Computed values

compound & space group & system & experiment & method & result \\
\hline
KZn2(BO3)Cl2 & R32 & electrons & - & HSE06 with spin–orbit coupling & Seebeck coefficient at 300 K (doping 1e+18 per cm³) -402 μV/K; Seebeck coefficient at 300 K (doping 1e+19 per cm³) -212 μV/K; Seebeck coefficient at 300 K (doping 1e+20 per cm³) -68 μV/K \\
SrGe$_2$B$_2$O$_8$ & #62 & - & - & r²SCAN & strongest infrared line 827 cm-1; strongest infrared line's intensity 1974 km/mol; total infrared intensity 10250 km/mol; highest polar longitudinal frequency 1138 cm-1 \\
Zn$_3$In$_2$Te$_6$ & #146 & - & - & r2SCAN+rVV10 and r2SCAN & elastic constant (C11) 66.6 GPa; elastic constant (C12) 27.7 GPa; elastic constant (C13) 16.8 GPa; elastic constant (C33) 79.2 GPa; elastic constant (C44) 15.1 GPa; elastic constant (C14) 0.0 GPa \\
LiNdP4N8 & Pnma & - & - & r²SCAN & rms displacement at 298 K (P, a) 0.053 Å; rms displacement at 298 K (P, b) 0.051 Å; rms displacement at 298 K (P, c) 0.051 Å; rms displacement at 298 K (N, a) 0.071 Å; rms displacement at 298 K (N, b) 0.067 Å; rms displacement at 298 K (N, c) 0.068 Å \\
BaTm2O4 & Pnma & at 300 K & - & r²SCAN & median speed (heat carriers along the best direction) 2.0 km/s; median lifetime (heat carriers along the best direction) 8.0 ps \\
MnVSbO$_6$ & #60 & - & - & r2SCAN+U and HSE06 & strongest infrared line 771 cm-1; strongest infrared line's intensity 1049 km/mol; total infrared intensity 8481 km/mol; highest polar longitudinal frequency 877 cm-1 \\
Ba$_3$AgSbO$_6$ & #167 & for T = 300 K & - & r²SCAN & cubic forces at classical thermal displacements percent of harmonic 18; four phonon percent of heat carrying phonons scattering 18; tunnelling percent of conductivity 17 \\
Ga$_8$SbAs$_7$ & #216 & hole-type charge carriers & - & HSE06 with spin–orbit coupling & Seebeck coefficient at 300 K (doping 1e+18 per cm³) 418 μV/K; Seebeck coefficient at 300 K (doping 1e+19 per cm³) 228 μV/K; Seebeck coefficient at 300 K (doping 1e+20 per cm³) 85 μV/K; Seebeck coefficient at 300 K (doping 1e+21 per cm³) 33 μV/K \\
chalcopyrite magnesium silicon diphosphide & - & - & electronic permittivity = 7.622 (single crystal, along c, ellipsometry) & r²SCAN & strongest Raman line 208 cm-1; strongest Raman line percent of area 56; strongest Raman line efficiency 460 ×10⁻⁹ per cm per sr; total Raman efficiency 830 ×10⁻⁹ per cm per sr; mean electronic permittivity 7.72 \\
Sr$_3$Ga$_3$Ge$_2$TaO$_{14}$ & #150 & conduction electrons & - & HSE06 with spin–orbit coupling & highest power factor over relaxation time (300 K) 2.8 ×10¹⁰ W/(m K² s); highest power factor over relaxation time (600 K) 7.5 ×10¹⁰ W/(m K² s); highest power factor over relaxation time (900 K) 13 ×10¹⁰ W/(m K² s) \\
wolframite-type MnMoO4 & P2/c & at 600 K & - & r2SCAN+U & median speed (heat carriers along the best direction) 2.3 km/s; median lifetime (heat carriers along the best direction) 1.4 ps \\
bridgmanite (magnesium metasilicate) & - & for T = 300 K & - & r²SCAN & median free path (heat carriers) 52 nm; median speed (heat carriers) 5.8 km/s; median lifetime (heat carriers) 6.6 ps \\